DFT results

Compound	Symmetry	Case	experiment	Method	Remark	Result
Ga2LaPdRh	P4/nmm	(100) surface, film thickness 8.7 Å	-	HSE06	-	density of states within about 0.2 eV of the Fermi level 0.588 states/eV per atom
Pb2Sn2S3Se	Pm	Ge substituting for Sn (next to 4 S and 2 Se), 1 in 8	-	HSE06	doubtful: it includes the strain energy of another functional's geometry	substitution energy 0.48 eV
GeLi4S6Si	Cm	-	-	DD-RSH-CAM	-	median energy of the optical transitions 8.501 eV
C4Ta2TiW	I-4m2	-	-	HSE06	-	theoretical band gap 0.00 eV
Ge3Se4TeY8	R-3m	I-on-Se substitution (I_Se) (site 1 of 2), 1 of 8 replaced	-	mBEEF	-	density of states within about 0.4 eV of the Fermi level 0.281 states/eV per atom
AgGaP2S6	C2	2D slab, 2-layer stack	-	TASK	-	electron effective mass 0.70 m_e
S3Sr	P-421m	(100) surface, film thickness 13.3 Å	-	PET-MAD-S 1.6 (machine-learned potential)	-	surface energy 0.41 J/m2
Cu3Sn	I4/mmm	(100) surface, film thickness 5.7 Å	-	r2SCAN	-	mean distance to the nearest neighbour 2.594 Å; distance between the film's outermost nuclei 4.420 Å; shortest distance between two atoms 2.554 Å
Hg2Zn3S3Se2	R3m	-	-	r2SCAN	-	lattice constant a 3.992 Å; lattice constant c 50.39 Å
Mg4N8Nb3Zr	R-3m	neutral vacancy on the N sublattice (V_N) (next to 3 Mg, 2 Nb and 1 Zr), 32-atom supercell, referenced to the pure elements	-	PBEsol	-	formation energy 3.11 eV
CdMg2O4Zn	P4/mmm	neutral vacancy on the Cd sublattice (V_Cd), 32-atom supercell, referenced to the pure elements	-	PBEsol	-	formation energy 3.44 eV
N3Sr2V	C2/c	(001) surface, film thickness 6.1 Å	-	PBEsol	-	ionization potential 3.81 eV
Cd2PoS	I-42d	(110) surface, film thickness 8.9 Å	-	HSE06	-	surface energy 0.24 J/m2
Pb2SeTe	P2/m	(110) surface, film thickness 7.7 Å	bulk PbSe0.5Te0.5 (alloy, Fm-3m): band gap 0.3 eV (300 K, optical gap)	HSE12	-	theoretical band gap 1.53 eV
MgSe4SiTl2	I-42m	-	-	AM05	-	bulk modulus 27 GPa
Al2CoCu2	I4mm	-	-	PBEsol	-	magnetic moment 0.07 μB/atom